Q: What does Stillinger-Weber (force field) give for ordered Cd₀.₅Hg₀.₅Se [#160]?
A: The volume is 27.9 Å³/atom.

Task: estimate the HSEsol result for Al3PAs2 [P63mc].
Answer: calculated band gap 2.28 eV

Q: What does HSE06 hybrid DFT give for CdZn3O4 [P-43m] (on the lattice of MgZn3O4)?
A: The calculated band gap is 2.02 eV.
As measured, CdZn3O4 (alloy, P63mc) has a band gap of 2.46 eV (film, near-band-edge luminescence).

Task: estimate the PET-MAD-S 1.6 (machine-learned potential) result for AsGa₂InSb₂ [#44] (ε_[001] = +4.5%, uniaxial) (remark: without LO-TO splitting).
Answer: highest zone-center phonon 228 cm-1

Task: estimate the HSE06 hybrid DFT result for Co₃S₄Ta [#215] (in the unit cell of VCo₃S₄).
Answer: calculated band gap 0.00 eV

Q: What does r2SCAN meta-GGA give for Gd₂GeMn₂Si₅ [#38]?
A: The bulk modulus is 99 GPa.

Task: estimate the r2SCAN meta-GGA result for CaHf₂N₄Sr [#99] ((001)-plane biaxial strain: +1.6%) (remark: without LO-TO splitting).
Answer: highest zone-center phonon 765 cm-1

Q: What does r2SCAN meta-GGA give for F₆GaTl [#148]?
A: The volume is 13.3 Å³/atom.

Q: What does MS0 give for Al₂GaInN₄ [#160]?
A: The calculated smallest direct gap is 1.299 eV.

Task: estimate the DFT (PBEsol) result for NbO₈Si₂Y [#119].
Answer: formation energy -2.98 eV/atom

Task: estimate the GW (G₀W₀@r2SCAN) result for TaRhSn [F-43m].
Answer: calculated band gap 1.36 eV

Q: What does r2SCAN meta-GGA give for InMgPt₂ [#139] (under biaxial strain of +3% in the (001) plane, other dimensions fixed)?
A: The lowest optical phonon at the zone centre (negative if imaginary) is 61.98 cm⁻¹.

Task: estimate the DFT (PBEsol) result for dipalladium silicide (Pd₂Si) [#225].
Answer: bulk modulus 182 GPa

Task: estimate the r2SCAN meta-GGA result for ordered MgSe₀.₂₅Te₀.₇₅ [#6].
Answer: volume 31.8 Å³/atom

Task: estimate the SevenNet-l3i5 (machine-learned potential) result for barium metaniobate (BaNb₂O₆) [#12] (ε_[001] = -0.8%, uniaxial).
Answer: volume 16.3 Å³/atom
When unstrained BaNb2O6 (P21/c) is measured, the volume is 13.86 Å³/atom (diffraction).

Q: What does r2SCAN meta-GGA give for Y₂Zn₃Zr [#12]?
A: The lattice constant a is 8.512 Å, the lattice constant b is 4.912 Å, the lattice constant c is 6.044 Å, the density is 6.114 g/cm³, the mean distance to the nearest neighbour is 2.965 Å and the mean distance from Zr to its 8 nearest neighbours is 3.003 Å.

Q: What does HSE06 hybrid DFT give for CdHgSe₄Zn₂ [#160]?
A: The calculated smallest direct gap is 1.004 eV and the hole mass (harmonic mean over directions) is 0.259 m_e.

Q: What does DFT (PBEsol) give for AlCrH₆ [#148]?
A: The volume is 7.7 Å³/atom.

Task: estimate the HSEsol+SOC result for Ge₃N₈Si₂Sn [#6].
Answer: hole mass (harmonic mean over directions) 1.365 m_e and energy of mixing from SnSi5N8 and SnGe5N8 in the Pm structure -3.399 meV/atom

Task: estimate the r2SCAN meta-GGA result for Cs₆OSTe [#156].
Answer: mean electronic relative permittivity 3.940, long-wavelength refractive index (mean over directions) 1.985 and birefringence (extraordinary less ordinary index) 0.008

Q: What does HSE06 hybrid DFT give for Mg2Cu3P [R-3m] (remark: without LO-TO splitting)?
A: The highest zone-center phonon is 322 cm-1.

Task: estimate the PET-MAD-S 1.6 (machine-learned potential) result for In₂Na₂S₃Se [#5].
Answer: lowest optical phonon at the zone centre (negative if imaginary) 68.41 cm⁻¹

Task: estimate the PET-MAD-S 1.6 (machine-learned potential) result for ordered Ba₀.₂₅Ca₀.₇₅Si₂ [#155].
Answer: formation energy -0.38 eV/atom

Q: What does BEEF-vdW give for HgPb₃Se₂Te₂ [#166]?
A: The hole mass (harmonic mean over directions) is 0.800 m_e.

Q: What does HSE03+SOC give for Li3SO4F [P-43m]?
A: The electron effective mass is 0.69 m_e.

Task: estimate the DFT (PBEsol) result for LiLuS₂ [#141].
Answer: mean electronic relative permittivity 6.512, long-wavelength refractive index (mean over directions) 2.552 and birefringence (extraordinary less ordinary index) -0.067

Task: estimate the AM05 result for SnSi2Ge3 [P3m1].
Answer: formation energy 0.08 eV/atom

Q: What does rSCAN give for Ti₃W₅ [#5]?
A: The density of states within about 0.2 eV of the Fermi level is 0.928 states/eV per atom.

Q: What does r2SCAN+SOC give for CuHfZnZr [#99]?
A: The calculated band gap is 0.00 eV.

Task: estimate the AM05 result for AgGaPt₂ [#123] (remark: doubtful: it includes the strain energy of another functional's geometry).
Answer: formation energy -0.37 eV/atom

Task: estimate the PET-OMAD-S+D3(BJ) (machine-learned potential) result for CdGaAsS [R3m] (remark: without LO-TO splitting).
Answer: highest zone-center phonon 324 cm-1

Task: estimate the DFT-LDA result for ReSi [P213].
Answer: lowest optical phonon at the zone centre (negative if imaginary) 129.6 cm⁻¹